Calculated properties

At the DFT-LDA level, 3C-aluminum nitride (+3% shear strain between [110] and [001]) shows a theoretical electronic band gap of 3.1 eV. As measured, unstrained AlN (zincblende, F-43m) has a band gap of 5.4 eV (indirect).

According to r2SCAN meta-GGA, rutile MgF2 (space group P42/mnm) has a theoretical electronic band gap of 8.1 eV. In experiments on it, the band gap is 12.4 eV (reflectance).

At the vdW-DF3-opt2 level, rhombohedral GaBP2 (space group R3m) shows a stiffness matrix element C13 of 47.88 GPa, a stiffness matrix element C33 of 271.0 GPa, a stiffness matrix element C44 of 66.26 GPa, a VRH Poisson's ratio of 0.213, a hardness (Vickers, empirical estimate) of 11.52 GPa and a polycrystalline longitudinal elastic wave velocity vl of 7.490 km/s.

At the vdW-DF2 level, orthorhombic Co2RuNiCu3 (space group Fmm2) (I4mm order with 0% unlike pairs) shows a density of states within about 0.4 eV of the Fermi energy of 0.942 states/eV per atom, a spin polarization P close to the Fermi level of -27.51 % and a highest spin magnetic moment among all atomic sites of 1.466 Bohr magnetons.

According to WC, cubic Si3Sb4 (space group P-43m) has a density of states within about 0.2 eV of the Fermi energy of 0.173 states/eV per atom.

According to GGA-PBEsol, tetragonal RuCu3Ga5 (space group I-4m2) (at 20 GPa) has a 589 nm reflectivity of 60.92 %, an optical constant n at 589 nm of 3.329, a k at 589 nm of 3.916, an optical constant n at 193 nm of 1.185 and a k at 193 nm of 2.231.

According to CHGNet 0.3.0 (machine-learned potential), CdAg3 (space group P63/mmc) (-1.5% biaxial strain in the (0001) plane) has a ΔE vs. the undeformed cell of 2.104 meV per atom and an avg. in-plane stress (+ = tension) of -1.262 GPa.

According to GGA-PBEsol, CaGa2Se2Te2 (space group Cccm) (+3.6% biaxial strain in the (001) plane) has an average electron effective mass of 0.34 m_0.

At the MACE-MPA-0 (machine-learned potential) level, tetragonal W3NP (space group I4/mcm) shows a frequency of the lowest Γ-point optical mode (negative values denote imaginary frequencies) of -51.30 cm⁻¹.

At the r2SCAN meta-GGA level, tetragonal SrGaAlS4 (space group P4/nbm) shows a ΔEf of -1.5 eV per atom.

According to rVV10, rhombohedral ordered Zr0.25Ti0.75S2 (space group R-3m) has a volume per atom of 21 Å3/atom.

At the GGA-PBEsol level, monoclinic CsGdSeS (space group P2/m) shows a GH of 23.68 GPa, a Young's modulus (Voigt–Reuss–Hill average) of 59.32 GPa, a highest spin magnetic moment among all atomic sites of 6.930 Bohr magnetons, a VRH Poisson's ratio of 0.253, a polycrystalline longitudinal elastic wave velocity vl of 3.607 km/s and a polycrystalline transverse sound velocity of 2.076 km/s.